Calculated properties

As measured, HfSiO4 (I41/amd) has a highest zone-centre phonon of 1022 cm⁻¹ (powder, Raman spectroscopy). DFT-LDA gives hafnium(IV) silicate (F-43m) (remark: without LO-TO splitting) a maximum zone-center phonon frequency (no LO-TO splitting) of 1089 cm-1. DFT (PBE) predicts that LiCuS (P63/mmc) (+1% biaxial strain in the (0001) plane) (remark: without LO-TO splitting) has a maximum zone-center phonon frequency (no LO-TO splitting) of 344 cm-1. PET-OMAD-S (machine-learned potential) predicts that MoW3O12 (P4) (remark: without LO-TO splitting) has a maximum zone-center phonon frequency (no LO-TO splitting) of 1039 cm-1. optB88-vdW gives ZrSSe (P3m1) (remark: without LO-TO splitting) a maximum zone-center phonon frequency (no LO-TO splitting) of 302 cm-1. DFT (r2SCAN) predicts that a sheet of WPI (remark: without LO-TO splitting) has a maximum zone-center phonon frequency (no LO-TO splitting) of 309 cm-1. DFT (PBEsol) predicts that MgSiNSb (P3m1) (remark: without LO-TO splitting) has a maximum zone-center phonon frequency (no LO-TO splitting) of 861 cm-1. PET-MAD-S 1.6 (machine-learned potential) predicts that LaAlO3 (I4/mcm) (+3% uniaxial strain along [001]) (remark: without LO-TO splitting) has a maximum zone-center phonon frequency (no LO-TO splitting) of 756 cm-1. When WSi2 (I4/mmm) is measured, the highest zone-centre phonon is 450 cm⁻¹ (film, Raman scattering). DFT (PBE) predicts that C40 tungsten silicide (+1.6% equibiaxial strain in (0001)) (remark: without LO-TO splitting) has a maximum zone-center phonon frequency (no LO-TO splitting) of 410 cm-1. SevenNet-l3i5 (machine-learned potential) gives AlCo2Ti (P4/mmm) (remark: without LO-TO splitting) a maximum zone-center phonon frequency (no LO-TO splitting) of 294 cm-1. DFT (r2SCAN) predicts that MgGeNP (P3m1) (remark: without LO-TO splitting) has a maximum zone-center phonon frequency (no LO-TO splitting) of 721 cm-1. PET-OMat-S (machine-learned potential) gives Zr2CSi (R-3m) (remark: without LO-TO splitting) a maximum zone-center phonon frequency (no LO-TO splitting) of 546 cm-1. DFT (PBE) predicts that ZnPtHf4 (C2/m) (remark: without LO-TO splitting) has a maximum zone-center phonon frequency (no LO-TO splitting) of 172 cm-1.